{"formula": "strontium iodide (SrI2)", "sg": "Fm-3m", "xc": "PBE", "volume [Å³ per atom]": 43.4, "experimental value": "SrI2 (Pbca): volume = 41.45 Å³/atom (diffraction)"}
{"formula": "Pb2TiSnO6", "sg": "Pmm2", "case": "+2.4% biaxial strain in the (001) plane", "xc": "PBEsol", "lattice parameter a [Å]": 4.093, "b lattice parameter [Å]": 8.119, "unit-cell edge length c [Å]": 4.051, "D_calc [g/cm³]": 8.349, "mean nearest-neighbour distance [Å]": 2.057, "smallest first-neighbour distance of oxygen [Å]": 1.768}
{"formula": "In3Cu5O4", "sg": "Pm", "case": "at 8 GPa", "xc": "PBE", "volume [Å³ per atom]": 14.3}
{"formula": "GaAlAsSb", "sg": "Pmm2", "xc": "PET-OMat-S (machine-learned potential)", "volume [Å³ per atom]": 26.8}
{"formula": "zirconium tin sulfide (ZrSnS4)", "case": "two-dimensional (2D) nanosheet", "xc": "WC", "VBM depth below vacuum [eV]": 6.46}
{"formula": "ordered Hf0.75Zr0.25N", "sg": "Pm-3m", "xc": "PBE", "E_f [eV per atom]": -1.70}
{"formula": "Al2PAs", "sg": "Cm", "xc": "PBE", "reciprocal of the direction-averaged inverse hole effective mass [m_e]": 0.291}
{"formula": "Na2LiClBr2", "sg": "P3m1", "case": "(0001) plane strained biaxially by -3%", "xc": "PBEsol", "computed electronic band gap [eV]": 4.09}
{"formula": "TiGeSi2N4O2", "sg": "P1", "xc": "LAK", "computed electronic band gap [eV]": 3.33}
{"formula": "indium gallium oxide (InGaO3)", "sg": "R32", "case": "(0001) plane strained biaxially by +1.2%", "xc": "HSE06@PBE", "computed electronic band gap [eV]": 2.73, "experimental value": "unstrained InGaO3 (β-Ga2O3 type, C2/m): band gap = 3.3 eV (approximate)"}
{"formula": "Fe", "sg": "I4/mmm", "case": "(001) plane strained biaxially by +1.6%", "xc": "r2SCAN", "density of states within about 0.4 eV of the Fermi energy [states/eV per atom]": 1.141, "maximum site-projected spin moment [μB]": 2.495, "strain-induced change in total energy [meV per atom]": 5.397, "avg. in-plane stress (+ = tension) [GPa]": 4.548, "experimental value": "unstrained Fe (γ (fcc)): ordered moment = 0.7 μB (for Fe, precipitates in fcc copper, 1.5-4.6 K, neutron diffraction)"}
{"formula": "LiBSiSe4", "sg": "I-4", "xc": "LDA", "remark": "doubtful", "electron effective mass m* [m_e]": 0.65}
{"formula": "2H-CuGaO2", "sg": "P63/mmc", "case": "+1% biaxial strain in the (0001) plane", "xc": "r²SCAN+D3(BJ)", "strain-induced change in total energy [meV per atom]": 2.068, "avg. in-plane stress (+ = tension) [GPa]": 3.026}
{"formula": "Ta2NbC3", "sg": "P-6", "xc": "revPBE", "lowest ω_opt(Γ) (< 0 if imaginary) [cm^-1]": 88.79}
{"formula": "PtNi3Si4", "sg": "Pm", "case": "+0.75% biaxial strain in the (001) plane", "xc": "AM05", "density of states within about 0.2 eV of the Fermi energy [states/eV per atom]": 0.272}
{"formula": "YInTe2Cl2", "case": "two-dimensional (2D) nanosheet, in-plane εxx = εyy = +1.2%", "xc": "PBE", "reciprocal of the direction-averaged inverse hole effective mass [m_e]": 0.739, "strain-induced change in total energy [meV per atom]": 1.281, "average in-plane stress (tensile positive) [N/m]": 0.347}
{"formula": "Ca2CuO2Br2", "case": "two-dimensional (2D) nanosheet, in-plane εxx = εyy = +2.4%", "xc": "PBEsol", "remark": "without LO-TO splitting", "highest-frequency Γ mode without LO–TO splitting [cm^-1]": 549}
{"formula": "HgMg3S3Se", "sg": "P3m1", "xc": "WC", "volume [Å³ per atom]": 24.6}
{"formula": "FeCoNi", "sg": "Imm2", "case": "-0.5% uniaxial strain along [010]", "xc": "PBEsol", "lattice parameter a [Å]": 2.450, "b lattice parameter [Å]": 3.497, "unit-cell edge length c [Å]": 7.470, "D_calc [g/cm³]": 9.000, "mean nearest-neighbour distance [Å]": 2.450, "smallest first-neighbour distance of iron [Å]": 2.450}
{"formula": "tantalum vanadium oxide (TaVO5)", "sg": "P21/m", "case": "(010) plane strained biaxially by +3%", "xc": "HSE06", "computed minimum direct energy gap [eV]": 3.248}
{"formula": "yttrium indium gallium oxide (Y2InGaO6)", "sg": "R3", "xc": "PBEsol", "E_f [eV per atom]": -2.64}
{"formula": "SnO", "case": "sheet, +4% biaxial strain in its plane", "xc": "r2SCAN", "VBM depth below vacuum [eV]": 5.54}
{"formula": "platinum palladium silicide (Pt5Pd3Si8)", "sg": "Pm", "case": "at 3 GPa", "xc": "LAK", "density of states within about 0.4 eV of the Fermi energy [states/eV per atom]": 0.229}
{"formula": "Ag2CdSn", "sg": "P3m1", "xc": "PBE", "incompressibility [GPa]": 64}